Calculated properties

Task: estimate the PBEsol result for Ba2LaTaSe6 (space group R-3).
Answer: average volume per atom 30 Å³ per atom

Q: What does r2SCAN give for ZnLiAs (space group #194)?
A: The CBM effective mass is 0.11 m_e.

Q: What does MS2 give for B$_2$NP (space group #115) (2 GPa)?
A: The average volume per atom is 9 Å³ per atom.

Q: What does r2SCAN+D3(BJ) give for C$_2$ZnN$_2$S$_2$ (space group #14) (remark: doubtful)?
A: The hole effective mass (harmonic mean over directions) is 3.323 m_e.

Q: What does PBEsol give for 8H-SiC (space group #186) (6 GPa)?
A: The average volume per atom is 10 Å³ per atom.
Experiment gives SiC (8-layer polytype, P63mc) at ambient pressure a volume of 10.34 Å³/atom (diffraction).

Task: estimate the PBEsol result for ZnHgCd$_2$Se$_4$ (space group #115).
Answer: Hill-averaged shear modulus G$_H$ 17.32 GPa, VRH Young's modulus 46.99 GPa, elastic modulus C$_{11}$ 82.43 GPa, elastic modulus C$_{12}$ 32.60 GPa, elastic modulus C$_{13}$ 48.25 GPa and elastic modulus C$_{33}$ 69.76 GPa

Task: estimate the PBEsol result for InPd$_3$ (space group #221) (ε_[110] = -0.8%, uniaxial).
Answer: lowest q = 0 optical phonon frequency ν$_{opt}$ (minus sign if imaginary) 123.9 cm-1

Q: What does PET-MAD-S 1.6 (machine-learned potential) give for ordered Sn$_{0.25}$Ge$_{0.75}$Te (space group #160)?
A: The average volume per atom is 30 Å³ per atom.

Task: estimate the SG4 result for GaAg$_8$ (space group #139).
Answer: heat of formation 0.0 eV/atom

Task: estimate the r2SCAN result for Sn5Se3Te2 (space group Immm).
Answer: heat of formation -0.3 eV/atom

Q: What does r2SCAN+rVV10 give for VTe2 (space group R3m) (on the lattice of TaTe2)?
A: The net spin moment is 0.3 μB/atom.

Q: What does SevenNet-l3i5 (machine-learned potential) give for Ca4Cu4SbAs3 (space group I4mm)?
A: The heat of formation is -0.7 eV/atom.

Task: estimate the PBEsol result for Ga$_2$NP (space group #160) (remark: doubtful).
Answer: phonon-limited basal-plane resistivity at 300 K 48.71 μΩ-cm, ρ$_{ph}$(300 K) along c 77.29 μΩ-cm, electron-phonon coupling constant λ 0.186 and electronic mean free path ℓ at 300 K 22.68 nm

Task: estimate the r2SCAN result for Sc$_4$AsN$_3$ (space group #221).
Answer: average volume per atom 14 Å³ per atom

Task: estimate the r2SCAN result for Sc4AlGaN2 (space group P-6m2).
Answer: average volume per atom 16 Å³ per atom

Task: estimate the HSEsol+SOC result for Cr3Si-type PtTi$_3$ (under biaxial strain of -1% in the (111) plane).
Answer: electronic density of states near the Fermi level (within about 0.2 eV) 0.835 states/eV per atom, elastic strain energy 2.245 meV/atom and average in-plane stress (σ$_{xx}$ + σ$_{yy}$)/2 (tensile > 0) -2.390 GPa

Task: estimate the SCAN result for Cd$_3$SSe$_2$ (space group #156).
Answer: average volume per atom 27 Å³ per atom

Task: estimate the r2SCAN result for Ag$_2$LiPd$_3$O$_6$ (space group #10).
Answer: mean Li-site bond distance (CN = 4) 1.992 Å

Task: estimate the r2SCAN result for MgHgZnTe3 (space group Cm).
Answer: hole effective mass (harmonic mean over directions) 0.249 m_e

Task: estimate the r2SCAN result for Cs$_2$Sr$_2$PBi (space group #99) (under biaxial strain of -1.5% in the (100) plane) (remark: without LO-TO splitting).
Answer: maximum zone-center phonon frequency (no LO-TO splitting) 189 cm-1

Task: estimate the HSE06 result for PdRuAl$_2$ (space group #225).
Answer: lowest q = 0 optical phonon frequency ν$_{opt}$ (minus sign if imaginary) 198.5 cm-1

Q: What does DD-PBE0+SOC give for AgLu$_3$O$_6$ (space group #10)?
A: The calculated VBM–CBM gap is 2.4 eV.

Q: What does r2SCAN give for BiLi$_2$Rb$_4$Sb (space group #38) (ε_[001] = +1.5%, uniaxial)?
A: The average volume per atom is 41 Å³ per atom.

Task: estimate the HSE06 result for Cr$_4$C$_5$ (space group #87).
Answer: electronic density of states near the Fermi level (within about 0.2 eV) 0.457 states/eV per atom

Q: What does SG4 give for Hf3In (space group Pm-3n) (at 6 GPa)?
A: The lowest q = 0 optical phonon frequency ν$_{opt}$ (minus sign if imaginary) is 84.96 cm-1.

Q: What does PBEsol give for Ru$_6$WNbSi$_4$ (space group #139)?
A: The a-axis length is 4.078 Å, the c-axis length is 18.98 Å, the D$_{calc}$ is 10.48 g cm⁻³, the mean NN distance is 2.521 Å, the minimum first-shell distance around Nb is 2.762 Å and the longest Nb–X distance (X = first-shell neighbor) is 3.234 Å.

Q: What does PET-MAD-S 1.6 (machine-learned potential) give for ZrLiNaF$_6$ (space group #149)?
A: The bulk elastic modulus is 35 GPa.

Task: estimate the PBEsol result for MnNb (space group #221).
Answer: heat of formation -0.2 eV/atom

Task: estimate the HSE06 result for SrLaPd2As2 (space group P-3m1).
Answer: calculated VBM–CBM gap 0.0 eV

Q: What does PBEsol give for Cu (space group Fm-3m)?
A: The electronic density of states near the Fermi level (within about 0.2 eV) is 0.298 states/eV per atom, the average electron speed at the Fermi level is 10.87 10⁵ m/s, the Drude ħω_p (rms average over x, y and z) is 9.079 eV and the orientation-averaged ρλ product is 6.521 10⁻¹⁶ Ω m².
Experimentally, it has a plasma energy of 9.04 eV (unscreened Drude value).

Task: estimate the LAK result for Sn3SiO8 (space group R-3).
Answer: calculated VBM–CBM gap 2.5 eV

Task: estimate the r2SCAN result for HgLi$_2$Br$_4$ (space group #121) (0.5 GPa).
Answer: average volume per atom 28 Å³ per atom